According to r2SCAN, Mg₄SiN₄ [P2₁/m, no. 11] has a calculated smallest direct band-gap energy Eg,dir of 2.89 eV. According to DD-r2SCANH with spin-orbit coupling, MgZn2P2 [P-3m1] has a calculated band gap Eg of 1.37 eV. At the r2SCAN level, a cubic pyrochlore Cd₂Nb₂O₇(110) slab shows a γ_surf of 1.42 J/m^2. According to Boltzmann equation in PET-MAD, on a structure that the potential relaxed and DFT didn't, Fe₂VAl [Fm3̄m, no. 225] (temperature: 300) has a direction-averaged lattice thermal conductivity at 300 K from the phonon BTE with a machine-learning interatomic potential of 77.75 W/m-K, a κph at 300 K along the most thermally conductive direction, from the BTE using a machine learning potential (MLP) of 77.75 W/m-K, a lowest principal lattice thermal conductivity (LTC) at 300 K from a phonon BTE calculation with a machine learning potential (MLP) of 77.75 W/m-K, a ratio of maximum to minimum directional lattice thermal conductivity at 300 K from the Boltzmann transport equation with a machine learning interatomic potential of 1.00, an isotropic average of κl at 300 K in the absence of isotopic disorder (MLFF-based Boltzmann transport calculation) of 83.06 W/m-K and an average phonon linewidth-to-frequency ratio at 300 K from the Boltzmann transport equation with a machine-learned interatomic potential of 0.20 %. As measured, Fe2VAl (Fm-3m) has a thermal conductivity of 26 W/(m K) (polycrystal, 300 K, less the electrons' part, laser flash and 3-omega).